| compound | symmetry | case | method | mean atomic volume [Å³/atom] | measured |
|---|---|---|---|---|---|
| CsCl-type AgMg | - | - | BLYP | 19 | volume 17.64 Å³/atom (diffraction) |
| CdSSeZn | Pm | - | DFT-r2SCAN | 24 | - |
| PtPd3Si4 | Pm | +2.4% biaxial strain in the (010) plane | DFT-PBE | 15 | - |
| CHfNTi | P4/mmm | under biaxial strain of +0.5% in the (001) plane | PET-OMAD-S (machine-learned potential) | 11 | - |
| hcp Co | P63/mmc | -1.6% biaxial strain in the (0001) plane | MEAM (force field) | 11 | unstrained Co (P63/mmc): volume 11.07 Å³/atom (diffraction) |
| BIN2Sr2 | R-3m | - | DFT-PBE | 24 | BIN2Sr2 (P21/m): volume 23.97 Å³/atom (diffraction) |
| Ge3Ni5 | C2/c | - | DFT-PBEsol | 12 | - |
| Ga3InS3Se | P3m1 | -1% uniaxial strain parallel to [0001] | optB88-vdW | 24 | - |
| SrCaVO4 | I4mm | - | MACE-MPA-0 (machine-learned potential) | 13 | - |
| GeNiRuSi | Pm | - | DFT (LDA) | 13 | - |
| B20 cobalt monosilicide | P2_13 | - | DFT-r2SCAN | 11 | - |
| Co6TiW | P-6m2 | - | DFT-PBE | 12 | - |
| SrLaAlO4 | I4mm | - | DFT-PBE | 13 | - |
| gallium oxide | C2/c | - | PET-OMAD-S (machine-learned potential) | 13 | Ga2O3 (C2/m): volume 10.44 Å³/atom (273 K, diffraction) |
| rock salt potassium fluoride | - | P = 8 GPa | MS2 | 16 | KF (Fm-3m) at ambient pressure: volume 19.11 Å³/atom (diffraction) |
| FeGeHf | P-62m | under biaxial strain of -1% in the (10-10) plane | DFT-PBEsol | 15 | - |
| Ba3Al2Si2 | Immm | +3% biaxial strain in the (010) plane | PET-OMAD-S (machine-learned potential) | 31 | unstrained Ba3Al2Si2 (Immm): volume 29.86 Å³/atom (diffraction) |
| wurtzite ZnSe | P63mc | - | DFT-r2SCAN | 23 | volume 22.39 Å³/atom (diffraction) |
| C2Ge3 | Imm2 | P = 8 GPa | rev-vdW-DF2 | 13 | - |
| ordered Ga0.5Al0.5P | R3m | under biaxial strain of +1.2% in the (0001) plane | GFN1-xTB (tight binding) | 22 | - |
| Hf2Si3Ge5 | I-4m2 | - | PET-MAD-S 1.6 (machine-learned potential) | 24 | - |
| In8Se7S | Pm | - | PET-OMAD-S+D3(BJ) (machine-learned potential) | 27 | - |
| CGeSi3 | Cm | under biaxial strain of +1% in the (001) plane | PET-OMat-S (machine-learned potential) | 17 | - |
| BrIO6Rb2 | R3m | under biaxial strain of +0.5% in the (10-10) plane | DFT-PBEsol | 18 | - |